When WNbSe$_{3}$Te in P3m1 (+1% (0001) biaxial strain) is calculated with rev-vdW-DF2, the a is 3.470 Å, the c is 13.05 Å, the D$_{calc}$ is 7.828 g cm⁻³, the average distance from each atom to its closest neighbor is 2.617 Å, the shortest Te–X distance (X in the first shell) is 2.738 Å and the longest Te bond length in the first coordination shell is 2.738 Å.
When PdCo$_{2}$Mn in P4mm (uniaxial strain ε = +3% along [110]) is calculated with PBE, the a is 2.788 Å, the c is 6.695 Å, the D$_{calc}$ is 8.912 g cm⁻³, the average distance from each atom to its closest neighbor is 2.489 Å, the shortest Pd–X distance (X in the first shell) is 2.663 Å and the longest Pd bond length in the first coordination shell is 2.788 Å.
We ran PBE on Al$_{3}$GaAu$_{2}$ in Pmmm (under 3 GPa) and found that its a is 3.651 Å, its cell parameter along the b axis is 3.969 Å, its c is 7.745 Å, its D$_{calc}$ is 8.057 g cm⁻³, its average distance from each atom to its closest neighbor is 2.671 Å and its shortest Al–X distance (X in the first shell) is 2.655 Å.
We ran PBE on SiC in Imm2 and found that its a is 3.114 Å, its cell parameter along the b axis is 15.34 Å, its c is 4.624 Å, its D$_{calc}$ is 3.015 g cm⁻³, its average distance from each atom to its closest neighbor is 1.782 Å and its shortest Si nearest-neighbor distance is 1.897 Å. When SiC (phase not stated) is measured, the density is 3.21 g/cm³ (300 K).
When HfZrO4 in I41/a (+0.8% uniaxial strain along [001]) is calculated with PBE, the a is 5.104 Å, the c is 10.60 Å, the D$_{calc}$ is 8.023 g cm⁻³, the average distance from each atom to its closest neighbor is 2.071 Å, the shortest O–X distance (X in the first shell) is 2.071 Å and the longest O bond length in the first coordination shell is 2.075 Å.
We ran r2SCAN on Mg3ZnS4 in C2/m (+1.2% biaxial strain in the (010) plane) and found that its a is 12.24 Å, its cell parameter along the b axis is 3.626 Å, its c is 6.403 Å, its D$_{calc}$ is 3.161 g cm⁻³, its average distance from each atom to its closest neighbor is 2.572 Å and its shortest Zn–X distance (X in the first shell) is 2.554 Å.
We ran PBE on SnSi$_{7}$C$_{8}$ in P3m1 (uniaxial strain ε = +3% along [11-20]) and found that its a is 3.165 Å, its c is 20.68 Å, its D$_{calc}$ is 3.740 g cm⁻³, its average distance from each atom to its closest neighbor is 1.906 Å, its shortest Sn–X distance (X in the first shell) is 2.063 Å and its longest Sn bond length in the first coordination shell is 2.215 Å.
When Ga$_{2}$TeS in R-3m (+1% (10-10) biaxial strain) is calculated with r2SCAN, the a is 3.922 Å, the c is 19.32 Å, the D$_{calc}$ is 5.732 g cm⁻³, the average distance from each atom to its closest neighbor is 2.715 Å, the shortest S–X distance (X in the first shell) is 2.663 Å and the longest S bond length in the first coordination shell is 2.717 Å.
When CdPbSeTe in R3m (under 6 GPa) is calculated with PBE, the a is 4.228 Å, the c is 20.52 Å, the D$_{calc}$ is 8.249 g cm⁻³, the average distance from each atom to its closest neighbor is 2.908 Å, the shortest Te–X distance (X in the first shell) is 2.965 Å and the longest Te bond length in the first coordination shell is 3.135 Å.
When VMoTe$_{2}$Se$_{2}$ in P3m1 (+1.5% (0001) biaxial strain) is calculated with rev-vdW-DF2, the a is 3.487 Å, the c is 13.16 Å, the D$_{calc}$ is 6.710 g cm⁻³, the average distance from each atom to its closest neighbor is 2.597 Å, the shortest Mo–X distance (X in the first shell) is 2.567 Å and the longest Mo bond length in the first coordination shell is 2.735 Å.
When Nb$_{4}$AsP$_{3}$ in C2 (+0.5% (001) biaxial strain) is calculated with PBE, the a is 4.800 Å, the cell parameter along the b axis is 11.55 Å, the c is 4.766 Å, the D$_{calc}$ is 6.777 g cm⁻³, the average distance from each atom to its closest neighbor is 2.552 Å and the shortest Nb–X distance (X in the first shell) is 2.539 Å.
We ran PBEsol on SnSiSe$_{4}$ in C2 (-3% (010) biaxial strain) and found that its a is 5.607 Å, its cell parameter along the b axis is 12.02 Å, its c is 10.51 Å, its D$_{calc}$ is 4.359 g cm⁻³, its average distance from each atom to its closest neighbor is 2.351 Å and its shortest Si–X distance (X in the first shell) is 2.265 Å.
We ran PBEsol on Cu$_{8}$Cs$_{3}$Se$_{6}$ in C2/m (+0.5% (001) biaxial strain) and found that its a is 18.88 Å, its cell parameter along the b axis is 3.996 Å, its c is 10.36 Å, its D$_{calc}$ is 6.205 g cm⁻³, its average distance from each atom to its closest neighbor is 2.585 Å and its shortest Cu–X distance (X in the first shell) is 2.349 Å. As measured, Cu8Cs3Se6 (C2/m) has a = 19.076, b = 4.078, c = 10.449 Å (diffraction, on the paper's own axes).
We ran PBE+D3(BJ) on NbS2 in P-3m1 and found that its a is 3.317 Å, its c is 5.721 Å, its D$_{calc}$ is 4.784 g cm⁻³, its average distance from each atom to its closest neighbor is 2.467 Å, its shortest Nb–X distance (X in the first shell) is 2.467 Å and its longest Nb bond length in the first coordination shell is 2.467 Å. When NbS2 (P-3m1) is measured, a = 3.42, c = 5.938 Å (film, 293 K, synchrotron powder XRD). When NbS2 (rhombohedral, R3m) is measured, the density is 4.4 g/cm³ (298 K).
We ran PBEsol on PdLi in P-6m2 and found that its a is 2.739 Å, its c is 4.151 Å, its D$_{calc}$ is 6.978 g cm⁻³, its average distance from each atom to its closest neighbor is 2.609 Å and its shortest Pd nearest-neighbor distance is 2.609 Å. In experiments on it, a = 2.751, c = 4.227 Å (diffraction).
When Zn3P2O8 in C2/c is calculated with PBE, the a is 8.347 Å, the cell parameter along the b axis is 5.663 Å, the c is 15.62 Å, the D$_{calc}$ is 3.586 g cm⁻³, the average distance from each atom to its closest neighbor is 1.636 Å and the β (conventional cell) is 104.4 °. As measured, Zn3P2O8 (C2/c) has a = 8.14, b = 5.63, c = 15.04 Å (on the paper's own axes) and a density of 3.83 g/cm³ (monoclinic).
When B2 NiAl in Pm-3m is calculated with LDA, the a is 2.836 Å, the D$_{calc}$ is 6.234 g cm⁻³ and the average distance from each atom to its closest neighbor is 2.456 Å. When it is measured, a = 2.887 Å (B2 (CsCl type), stoichiometric) and the density is 5.869 g/cm³.
We ran PBEsol on RuWO$_{4}$ in Cmmm (under 8 GPa) (remark: doubtful) and found that its a is 6.718 Å and its cell parameter along the b axis is 6.787 Å.
We ran PBE on RuPbO$_{4}$ in Cmmm (under 12 GPa) and found that its a is 6.678 Å, its cell parameter along the b axis is 6.648 Å, its c is 3.256 Å, its D$_{calc}$ is 8.551 g cm⁻³, its average distance from each atom to its closest neighbor is 1.991 Å and its shortest Pb–X distance (X in the first shell) is 2.153 Å.
When PbBi2SnO6 in R32 (at 6 GPa) is calculated with r2SCAN, the a is 6.067 Å, the c is 14.79 Å, the D$_{calc}$ is 8.877 g cm⁻³, the average distance from each atom to its closest neighbor is 2.120 Å and the mean distance between the tin site and the 3 closest atoms is 1.927 Å.
When PtCdH$_{6}$ in R-3 (under 6 GPa) is calculated with PBEsol, the a is 4.341 Å, the c is 11.60 Å, the D$_{calc}$ is 8.252 g cm⁻³, the average distance from each atom to its closest neighbor is 1.687 Å, the shortest Cd–X distance (X in the first shell) is 2.048 Å and the longest Cd bond length in the first coordination shell is 2.048 Å.
When MgGeN2 in R-3m (-2% biaxial strain in the (0001) plane) is calculated with PBEsol, the a is 2.905 Å, the c is 14.99 Å, the D$_{calc}$ is 5.680 g cm⁻³, the average distance from each atom to its closest neighbor is 2.055 Å, the shortest N–X distance (X in the first shell) is 2.015 Å and the longest N bond length in the first coordination shell is 2.173 Å. As measured, unstrained MgGeN2 (Pna21) has a density of 4.41 g/cm³ (X-ray density, X-ray powder diffraction).
When Co$_{2}$GeSi in P2$_{1}$ (-1.6% (100) biaxial strain) is calculated with PBE, the a is 4.605 Å, the cell parameter along the b axis is 4.465 Å, the c is 4.478 Å, the D$_{calc}$ is 7.885 g cm⁻³, the average distance from each atom to its closest neighbor is 2.330 Å and the shortest Si–X distance (X in the first shell) is 2.309 Å.
We ran r2SCAN on TiZrGe$_{2}$Si$_{2}$ in P2 (+0.5% (001) biaxial strain) and found that its a is 5.073 Å, its cell parameter along the b axis is 8.700 Å, its c is 5.109 Å, its D$_{calc}$ is 5.774 g cm⁻³, its average distance from each atom to its closest neighbor is 2.641 Å and its shortest Zr–X distance (X in the first shell) is 2.675 Å.